First-principles data

Compound & Functional & Computed E$_g$ [eV] & experiment \\
\hline
β-beryllia & r2SCAN meta-GGA & 8.05 & BeO (wurtzite, P63mc): band gap 10.6 eV \\